DFT results

SrAsH (P2₁/m) was studied in PBEsol, where its volume equals 21.4 Å³ per atom.
VIrAl2 (P4/mmm) was studied in r²SCAN, where its volume equals 13.9 Å³ per atom.
Ba₄AuZn (P4/mmm) was studied in r²SCAN, where its volume equals 42.8 Å³ per atom.
Li₂LaYTe₄ (P2/m) was studied in PBEsol, where its volume equals 28.9 Å³ per atom.
Ba₂PdPtH₈ (C2/m) was studied in r2SCAN+SOC, where its volume equals 14.3 Å³ per atom.
Within PET-OMat-S (machine-learned potential), TaMoPtNi (Pmmm) is found to have a volume of 14.9 Å³ per atom.
Within r2SCAN+D3(BJ)-ATM, orthorhombic PtGe (-1.5% (001) biaxial strain) is found to have a volume of 16.0 Å³ per atom. When unstrained PtGe (Pnma) is measured, the volume is 16.14 Å³/atom (diffraction).
In₃GaP₂Sb₂ (C2) was studied in HSE06, where its volume equals 28.4 Å³ per atom.
Within PBEsol, Mg₃HgO₄ (Imm2) is found to have a volume of 12.6 Å³ per atom.
Ca₂Cd₃Se₄Te (Cm) was studied in B1WC, where its volume equals 24.6 Å³ per atom.
CsRbSnBrCl₃I₂ (C2) was studied in SevenNet-0 (machine-learned potential), where its volume equals 39.8 Å³ per atom.
Within PET-OMat-S (machine-learned potential), GdGa3O6 (R3) (-2.4% uniaxial strain along [0001]) is found to have a volume of 11.1 Å³ per atom.